DFT results

rhombohedral Ti2Ir3In2 (R-3m, no. 166) by r2SCAN meta-GGA -> electron phonon coupling lambda 0.25, three lowest branches share of lambda 33 %, superconducting temperature 0.00 K, superconducting temperature anisotropic 0.00 K, Sommerfeld coefficient with phonon enhancement 7.8 mJ/(K² mol of formula units), states of both spins at Fermi level 0.38 per eV per atom
La3Pt2CuIn3 (P-62m) by r2SCAN meta-GGA -> electron phonon coupling lambda 0.40, three lowest branches share of lambda 18 %, superconducting temperature 0.20 K, superconducting temperature anisotropic 0.21 K, superconducting temperature by McMillan's formula 0.23 K, superconducting temperature by Allen and Dynes formula 0.23 K
tetragonal YRu2Al2B (P4/mmm, no. 123) by r2SCAN meta-GGA -> electron phonon coupling lambda 0.38, three lowest branches share of lambda 36 %, superconducting temperature 0.26 K, superconducting temperature anisotropic 0.48 K, superconducting temperature by McMillan's formula 0.30 K, superconducting temperature by Allen and Dynes formula 0.30 K
cubic titanium diberyllide (TiBe2) (Fd-3m, no. 227) by DFT (PBEsol) -> electron phonon coupling lambda (carriers by spin, minority) 0.38, transport electron phonon coupling (carriers by spin, minority) 0.40
cubic YCd3 (Fm-3m, no. 225) by r2SCAN meta-GGA -> electron phonon coupling lambda 0.33, three lowest branches share of lambda 52 %, superconducting temperature 0.00 K, superconducting temperature anisotropic 0.00 K, Sommerfeld coefficient with phonon enhancement 3.8 mJ/(K² mol of formula units), states of both spins at Fermi level 0.30 per eV per atom
cubic Nb3Al3C (Fd-3m, no. 227) by r2SCAN meta-GGA -> electron phonon coupling lambda 0.53, three lowest branches share of lambda 5 %, superconducting temperature 2.3 K, superconducting temperature anisotropic 2.7 K, superconducting temperature by McMillan's formula 2.5 K, superconducting temperature by Allen and Dynes formula 2.6 K
tetragonal HoB2C2 (P4/mbm, no. 127) by r2SCAN meta-GGA -> electron phonon coupling lambda 0.51, three lowest branches share of lambda 11 %, superconducting temperature without 4f moments 2.7 K, superconducting temperature anisotropic without 4f moments 2.9 K, superconducting temperature by McMillan's formula without 4f moments 3.3 K, superconducting temperature by Allen and Dynes formula without 4f moments 3.4 K
cubic MgPdBi (F-43m, no. 216) by PBEsol with spin–orbit coupling -> electron phonon coupling lambda 0.31, three lowest branches share of lambda 55 %, superconducting temperature 0.00 K, superconducting temperature anisotropic 0.00 K, Sommerfeld coefficient with phonon enhancement 3.3 mJ/(K² mol of formula units), states of both spins at Fermi level 0.36 per eV per atom
skutterudite NiSb3 by PBEsol with spin–orbit coupling -> electron phonon coupling lambda 0.44, three lowest branches share of lambda 13 %, superconducting temperature 0.42 K, superconducting temperature anisotropic 0.48 K, superconducting temperature by McMillan's formula 0.49 K, superconducting temperature by Allen and Dynes formula 0.50 K
tetragonal Nb5Pd4As4 (I4/m, no. 87) by DFT (PBEsol) -> electron phonon coupling lambda 0.51, three lowest branches share of lambda 17 %, superconducting temperature 1.2 K, superconducting temperature anisotropic 1.5 K, superconducting temperature by McMillan's formula 1.3 K, superconducting temperature by Allen and Dynes formula 1.4 K
epsilon-zirconium(II) hydride by r2SCAN meta-GGA -> electron phonon coupling lambda 0.22, three lowest branches share of lambda 84 %, superconducting temperature 0.00 K, superconducting temperature anisotropic 0.00 K, Sommerfeld coefficient with phonon enhancement 1.5 mJ/(K² mol of formula units), states of both spins at Fermi level 0.18 per eV per atom
C40 TaSi2 (P6222) by PBEsol with spin–orbit coupling -> electron phonon coupling lambda 0.40, three lowest branches share of lambda 30 %, superconducting temperature 0.44 K, superconducting temperature anisotropic 0.46 K, superconducting temperature by McMillan's formula 0.51 K, superconducting temperature by Allen and Dynes formula 0.52 K [observed: superconducting temperature 0.35 K (on a single crystal)]
CaCu5-type SrPt5 by r2SCAN meta-GGA -> electron phonon coupling lambda 0.33, three lowest branches share of lambda 31 %, superconducting temperature 0.00 K, superconducting temperature anisotropic 0.00 K, Sommerfeld coefficient with phonon enhancement 9.5 mJ/(K² mol of formula units), states of both spins at Fermi level 0.51 per eV per atom
orthorhombic Ca2Pd2Ge (Fdd2, no. 43) by r2SCAN meta-GGA -> electron phonon coupling lambda 0.21, three lowest branches share of lambda 22 %, superconducting temperature 0.00 K, superconducting temperature anisotropic 0.00 K, Sommerfeld coefficient with phonon enhancement 3.3 mJ/(K² mol of formula units), states of both spins at Fermi level 0.23 per eV per atom
hexagonal Lu3NiGa5 (P-62m, no. 189) by r2SCAN meta-GGA -> electron phonon coupling lambda 0.22, three lowest branches share of lambda 16 %, superconducting temperature 0.00 K, superconducting temperature anisotropic 0.00 K, Sommerfeld coefficient with phonon enhancement 6.4 mJ/(K² mol of formula units), states of both spins at Fermi level 0.25 per eV per atom
hexagonal Ho2NiAs2 (P63/mmc, no. 194) by r2SCAN meta-GGA -> electron phonon coupling lambda 0.24, three lowest branches share of lambda 27 %, superconducting temperature without 4f moments 0.00 K, superconducting temperature anisotropic without 4f moments 0.00 K, Sommerfeld coefficient with phonon enhancement 3.0 mJ/(K² mol of formula units), states of both spins at Fermi level 0.20 per eV per atom